Q: What does PBEsol give for trigonal Cs2TiCl6 in P-3m1?
A: The volume is 28.6 Å³/atom.
Experimentally, Cs2TiCl6 (Fm-3m) has a volume of 29.64 Å³/atom (diffraction).

Task: estimate the HSE06 result for trigonal Ac2O3 in P-3m1 (under 12 GPa).
Answer: lattice constant a 4.016 Å, lattice constant c 5.903 Å, density 10.11 g/cm³, mean distance to the nearest neighbour 2.471 Å, shortest distance from O to its first shell of neighbours 2.411 Å and longest distance from O to its first shell of neighbours 2.709 Å
Measurements on Ac2O3 (P-3m1) at ambient pressure find a density of 9.19 g/cm³ (printed as specific gravity). Measurements on Ac2O3 (hexagonal, P-3m1) at ambient pressure find a = 4.08, c = 6.3 Å.

Task: estimate the SCAN+rVV10 result for tetragonal BaYAg2 in P4/mmm.
Answer: density of states within about 0.4 eV of the Fermi level 0.749 states/eV per atom

Task: estimate the PBEsol result for tetragonal SrAl2Te4 in I422 (-2.25% (001) biaxial strain) (remark: without LO-TO splitting).
Answer: top optical phonon 342 cm-1

Task: estimate the r2SCAN result for orthorhombic MgCdZn2O4 in Pmm2.
Answer: computed smallest direct gap 1.229 eV

Q: What does PBEsol give for triclinic Mg2Si2P2SbAs in P1 (remark: doubtful)?
A: The static permittivity is 13.1.

Q: What does optB86b-vdW give for monoclinic Pd4InGaAl4 in C2/m (-1% strain applied along the [001] axis)?
A: The density of states within about 0.2 eV of the Fermi level is 0.259 states/eV per atom.

Q: What does PET-OMat-S (machine-learned potential) give for TaMoIr10 in C2/m?
A: The bulk modulus is 325 GPa.

Task: estimate the r²SCAN+D3(BJ)-ATM result for CsTlO2 in R-3m (-1.5% biaxial strain in the (0001) plane).
Answer: energy relative to the unstrained cell 4.895 meV/atom and mean in-plane stress, positive in tension -2.951 GPa

Q: What does MS-PBEl give for tetragonal Ta2Co in I4/mcm (remark: doubtful: it includes the strain energy of another functional's geometry)?
A: The energy of formation is -0.24 eV/atom.

Q: What does PET-MAD-S 1.6 (machine-learned potential) give for Sc4As3S in Cmmm?
A: The volume is 19.9 Å³/atom.

Q: What does r²SCAN+rVV10 give for monoclinic MoWO4Cl4 in Pm?
A: The volume is 23.7 Å³/atom.

Task: estimate the HSE06 result for ZrTi2GeO8 in I-4.
Answer: volume 9.9 Å³/atom

Q: What does LDA give for rhombohedral CsOsF6 in R-3m?
A: The net moment is 0.38 μB/atom.

Q: What does LDA (VWN) give for cubic Ti2PdAu in Fm-3m?
A: The density of states within about 0.2 eV of the Fermi level is 1.666 states/eV per atom and the mean Fermi velocity is 2.709 10⁵ m/s.

Task: estimate the PBEsol result for orthorhombic ordered MgS0.4Se0.6 in Imm2.
Answer: lowest optical phonon at the zone centre (negative if imaginary) 51.46 cm⁻¹, mean electronic relative permittivity 4.529 and long-wavelength refractive index (mean over directions) 2.128

Task: estimate the MGGAC result for SrCaIn4O8 in F-43m (on the lattice of SrCaSc4O8).
Answer: computed band gap 3.14 eV

Task: estimate the PBEsol result for orthorhombic LaFeSi3 in Fmm2 (remark: doubtful).
Answer: lattice constant a 5.849 Å and mean distance to the nearest neighbour 2.404 Å

Q: What does rev-vdW-DF2 give for trigonal GaAlTeS in P3m1 (-1.6% (0001) biaxial strain)?
A: The computed smallest direct gap is 0.790 eV.

Q: What does WC give for orthorhombic NbGa in Cmcm?
A: The density of states within about 0.2 eV of the Fermi level is 0.271 states/eV per atom and the mean Fermi velocity is 4.421 10⁵ m/s.

Task: estimate the r²SCAN+rVV10 result for WRh3 in P63/mmc.
Answer: energy of formation -0.29 eV/atom

Task: estimate the PET-OMat-S (machine-learned potential) result for hexagonal HfPtNiGa in P-6m2 (remark: without LO-TO splitting).
Answer: top optical phonon 227 cm-1

Q: What does rev-vdW-DF2 give for orthorhombic KRbGeAs2 in Ima2 (remark: doubtful: it includes the strain energy of another functional's geometry)?
A: The energy of formation is -0.40 eV/atom.

Q: What does r2SCAN give for rhombohedral B4AlP3As2 in R3m?
A: The energy of formation is -0.23 eV/atom.

Q: What does MN15 give for monoclinic VF4 in P2_1/c?
A: The net moment is 0.20 μB/atom.

Task: estimate the PET-MAD-S 1.6 (machine-learned potential) result for monoclinic Be4Si3CN8 in C2.
Answer: shear modulus (Hill average) 169.9 GPa, Young's modulus (Hill average) 412.9 GPa, highest zone-centre vibration of the computed cell 1067 cm⁻¹, Poisson's ratio (Hill average) 0.215, longitudinal speed of sound in a polycrystal 12.19 km/s and transverse speed of sound in a polycrystal 7.348 km/s

Q: What does r²SCANh give for trigonal InGaAlN3 in P3m1 (under 5 GPa)?
A: The computed smallest direct gap is 1.957 eV.

Q: What does MACE-MPA-0 (machine-learned potential) give for tetragonal TiRu2Pt2Al3 in P4mm?
A: The shear modulus (Hill average) is 74.21 GPa, the Young's modulus (Hill average) is 198.4 GPa, the elastic constant C11 is 256.6 GPa, the elastic constant C12 is 168.9 GPa, the elastic constant C13 is 168.1 GPa and the elastic constant C33 is 302.7 GPa.

Task: estimate the PBEsol result for monoclinic Cs2PbZn2Te4 in C2/m (remark: doubtful).
Answer: mean electron mass 0.35 m_e

Task: estimate the MACE-MPA-0 (machine-learned potential) result for cubic MgAuAgIn in F-43m.
Answer: energy of formation -0.28 eV/atom

Q: What does HSE06+D3 give for trigonal MoCl6 in P-31m?
A: The lowest optical phonon at the zone centre (negative if imaginary) is 44.98 cm⁻¹.

Task: estimate the PBEsol+D3(BJ) result for monoclinic BeZn5S4Te2 in Cm.
Answer: mean electron mass 0.16 m_e